DFT results

We ran DFT-PBE on hcp Co [P63/mmc] (+2% biaxial strain in the (0001) plane) and found that its density of states within about 0.2 eV of the Fermi energy is 0.838 states/eV per atom, its degree of spin polarisation around E_F is -62.01 % and its largest local magnetic moment (spin contribution) is 1.678 Bohr magnetons. Experiment gives unstrained Co (P63/mmc) an ordered moment of 1.71 μB (powder, for Co). We ran DFT-PBEsol on WMo2 [Fmmm] (-1% uniaxial strain along [001]) and found that its density of states within about 0.2 eV of the Fermi energy is 0.541 states/eV per atom, its average band velocity magnitude at E_F is 7.757 10⁵ m/s, its total energy per atom referenced to zero strain is 1.634 meV per atom and its stress along the uniaxial loading direction (positive for tension) is -3.289 GPa. When K2NiF4-type Ba2RuO4 (-2% axial strain in the [100] direction) is calculated with DFT-PBE, the density of states within about 0.2 eV of the Fermi energy is 0.529 states/eV per atom, the total energy per atom referenced to zero strain is 1.679 meV per atom and the stress along the uniaxial loading direction (positive for tension) is -2.116 GPa. We ran DFT-PBE on AuZn [P63/mmc, No. 194] (remark: doubtful) and found that its density of states within about 0.2 eV of the Fermi energy is 0.266 states/eV per atom and its average band velocity magnitude at E_F is 10.39 10⁵ m/s.